DFT results

[r2SCAN+D3(BJ)-ATM] Cs2CaI4 (space group I4/mmm), Cl substituting for I (2-fold site), 1 in 20: calculated largest spacing between adjacent energy levels near the Fermi level = 4.245 eV, calculated ε(lowest unoccupied) − ε(highest occupied) = 4.245 eV
[HSE06] BiSrNO5 (space group P1), arsenic substitutional on bismuth, substituted fraction x = 1/4: calculated largest spacing between adjacent energy levels near the Fermi level = 3.192 eV, calculated ε(lowest unoccupied) − ε(highest occupied) = 3.192 eV
[PBEsol] Bi4Si3O12 (space group I-43d), Rh substituting for Si, 1 in 6: calculated largest spacing between adjacent energy levels near the Fermi level = 1.068 eV, calculated ε(lowest unoccupied) − ε(highest occupied) = 0.546 eV; vs experimental value: undoped Bi4Si3O12 (I-43d): optical gap = 4.35 eV (single crystal, transmission cut-off wavelength)
[HSE12s] CuCo3Mg2O8 (space group R3m), rhodium substitutional on cobalt, substituted fraction x = 1/6 (remark: doubtful): calculated largest spacing between adjacent energy levels near the Fermi level = 1.055 eV
[PBEsol] MnTl2GeCl6 (space group R-3) (remark: not the ground state): calculated largest spacing between adjacent energy levels near the Fermi level = 1.143 eV, calculated ε(lowest unoccupied) − ε(highest occupied) = 1.143 eV
[HSE06] In3Ga2AlAs6 (space group P1), S substituting for As (site 1 of 3), 1 in 18: calculated largest spacing between adjacent energy levels near the Fermi level = 0.761 eV, calculated ε(lowest unoccupied) − ε(highest occupied) = 0.000 eV
[HSE06] Cs2GeClBr5 (space group I4mm), tin substitutional on germanium, substituted fraction x = 1/4: calculated largest spacing between adjacent energy levels near the Fermi level = 2.348 eV, calculated ε(lowest unoccupied) − ε(highest occupied) = 2.185 eV
[AM05] chalcopyrite AgAlSe2 (space group I-42d), Pd substituting for Ag, 1 in 10 (remark: doubtful): calculated largest spacing between adjacent energy levels near the Fermi level = 0.496 eV; vs experimental value: undoped AgAlSe2 (I-42d): band gap = 2.7 eV (powder, diffuse reflectance)